Simulation summary

At the DFT-PBEsol level, CrVO4-type aluminum phosphate shows a mean atomic volume of 9.7 Å3/atom. As measured, AlPO4 (P3121) has a volume of 12.86 Å³/atom (diffraction).
At the DFT-PBEsol level, MgCN2 (R-3m) (+2% biaxial strain in the (0001) plane) shows a mean atomic volume of 11.2 Å3/atom.
At the OFR2 level, N4V3W (Cmm2, #35) shows a mean atomic volume of 8.9 Å3/atom.
At the DFT (LDA) level, NiPZn (P4/nmm, #129) shows a mean atomic volume of 12.5 Å3/atom.
According to DFT-HSE06, BrCsF2 (C2/m, #12) has a mean atomic volume of 32.4 Å3/atom.
According to HISS, O6Ra2SZn (Fm-3m, #225) has a mean atomic volume of 12.4 Å3/atom.
At the TPSS level, SiSn (Pmma, #51) shows a mean atomic volume of 27.4 Å3/atom.
At the DFT-r2SCAN level, stannite copper zinc germanium sulfide (I-42m, #121) (+2.4% strain applied along the [001] axis) shows a mean atomic volume of 18.6 Å3/atom.
According to DFT-r2SCAN, As4Cd2GeSn (I-4, #82) has a mean atomic volume of 26.8 Å3/atom.
According to PET-OMat-S (machine-learned potential), SiGe (P-6m2) (at 3 GPa) has a mean atomic volume of 21.1 Å3/atom.
At the PET-MAD-S 1.6 (machine-learned potential) level, K4O6SSe (P3m1, #156) (-2% biaxial strain parallel to (0001)) shows a mean atomic volume of 18.0 Å3/atom.
According to HISS, MnNi2Al (Fm-3m) (remark: doubtful) has a mean atomic volume of 12.5 Å3/atom.